Simulation summary

Calculations on C2 Nb1 V1 (space group P-6m2) (under biaxial strain of -2% in the (0001) plane) with PET-OMat-S (machine-learned potential) yield a V/N of 10.0 Å3/atom. Calculations on gamma′-Fe2Ni2N (under biaxial strain of -1.2% in the (001) plane) with MACE-MPA-0 (machine-learned potential) yield a V/N of 10.3 Å3/atom. With GFN1-xTB (tight binding), we obtain for W3MoS5Se3 (space group Pm) (remark: doubtful: it relaxed to a cell whose proportions differ from the given one's by over 8%) a V/N of 17.8 Å3/atom. With PET-OMat-S+D3(BJ) (machine-learned potential), we obtain for Ge1 Hf4 O16 Si2 Sn1 (space group P-4m2) (under biaxial strain of -0.75% in the (001) plane) a V/N of 11.5 Å3/atom. Calculations on HfAlC2 (space group R-3m) with PW91 yield a V/N of 11.4 Å3/atom. In experiments on Mg (P63/mmc) at ambient pressure, the volume is 23.79 Å³/atom (diffraction). Calculations on hcp Mg (space group P6_3/mmc) (at 4 GPa) with SCAN yield a V/N of 20.6 Å3/atom. Calculations on Pb1 Si1 Sn2 (space group Pmm2) (+0.75% strain applied along the [010] axis) with PET-OMAD-S (machine-learned potential) yield a V/N of 32.2 Å3/atom. With DFT (PBEsol), we obtain for ordered Sn0.5Si0.5O2 (space group I-4m2) a V/N of 11.2 Å3/atom. Calculations on FeNi2 (space group Cmmm) (-1.5% biaxial strain in the (100) plane) with DFT (PBE) yield a V/N of 11.0 Å3/atom. In the lab, Tl (P63/mmc) shows a volume of 28.57 Å³/atom (297 K, diffraction). With DFT-LDA, we obtain for hcp Tl a V/N of 27.9 Å3/atom. With DFT (PBEsol), we obtain for As1 Br1 Fe2 (space group P-6m2) (at 15 GPa) a V/N of 13.6 Å3/atom. With MACE-MPA-0 (machine-learned potential), we obtain for La1 O6 Ru1 Sr2 (space group R-3) (under biaxial strain of -3% in the (11-20) plane) a V/N of 14.6 Å3/atom. Calculations on Cs2AgCoF6 (space group Fm-3m) with DFT (PBEsol) yield a V/N of 16.3 Å3/atom. Calculations on Cd1 Hg3 S1 Te3 (space group Pmm2) with Stillinger-Weber (force field) yield a V/N of 31.3 Å3/atom. In experiments on ZnPd (P4/mmm), the volume is 14.06 Å³/atom (diffraction). Calculations on L10 ZnPd (space group P4/mmm) with DFT-LDA yield a V/N of 13.2 Å3/atom. Calculations on Ge4 Ti1 V1 (space group F222) (+2% strain applied along the [010] axis) with r2SCAN meta-GGA yield a V/N of 15.4 Å3/atom.